Task: estimate the GAM result for indium gallium scandium antimonide (InGa₅ScSb₇) (R3m, no. 160).
Answer: volume per atom 33.5 Å³ per atom

Task: estimate the DFT-HSE06 result for AsCo₂S₂Sb (P2₁, no. 4) ([001] axis strained uniaxially by +3%).
Answer: volume per atom 15.7 Å³ per atom

Task: estimate the B3LYP result for Ga₂InP₂Sb (Imm2, no. 44).
Answer: volume per atom 25.9 Å³ per atom

Q: What does MACE-MPA-0+D3(BJ) (machine-learned potential) give for AgInSeSnTe₃ (P1, no. 1)?
A: The volume per atom is 31.9 Å³ per atom.

Task: estimate the DFT-r2SCAN result for Cd₂SSe₄Zn₃ (R3m, no. 160) (-3% equibiaxial strain in (112̄0)).
Answer: volume per atom 23.6 Å³ per atom

Task: estimate the DFT-HSE06 result for intermetallic AgCu₈ (I4/mmm, no. 139).
Answer: volume per atom 12.6 Å³ per atom

Task: estimate the DFT-PBEsol result for Be3ZnSe4 (Amm2).
Answer: volume per atom 18.2 Å³ per atom

Q: What does DFT-r2SCAN give for cesium lithium magnesium sulfide (CsLiMgS₂) (C2/m, no. 12)?
A: The volume per atom is 25.2 Å³ per atom.

Q: What does optB88-vdW give for lead cadmium tin sulfide (Pb₂CdSnS₄) (R3m, no. 160)?
A: The volume per atom is 25.5 Å³ per atom.

Task: estimate the vdW-DF-C09 result for Li₂O (dilithium oxide) (P4₂/mnm, no. 136) ([100] axis strained uniaxially by -1.5%).
Answer: volume per atom 9.8 Å³ per atom
In experiments on unstrained Li2O (Fm-3m), the volume is 8.22 Å³/atom (diffraction).

Q: What does MACE-MPA-0 (machine-learned potential) give for intermetallic CePtIn₃ (I4mm, no. 107)?
A: The volume per atom is 24.7 Å³ per atom.

Q: What does DFT (LDA) give for Zr3S3Se2Te (P3m1)?
A: The volume per atom is 23.1 Å³ per atom.

Task: estimate the MS-B86bl result for CaRhP (P63/mmc).
Answer: volume per atom 19.9 Å³ per atom

Task: estimate the PET-OMat-S (machine-learned potential) result for zirconium titanium silicide (ZrTiSi) (P6̄2m, no. 189).
Answer: volume per atom 17.7 Å³ per atom

Task: estimate the MS1 result for calcium palladium silver phosphide (Ca₂PdAgP₂) (P6̄m2, no. 187).
Answer: volume per atom 20.7 Å³ per atom

Q: What does MACE-MPA-0 (machine-learned potential) give for intermetallic Ca₃LaAl₈ (P3m1, no. 156)?
A: The volume per atom is 21.5 Å³ per atom.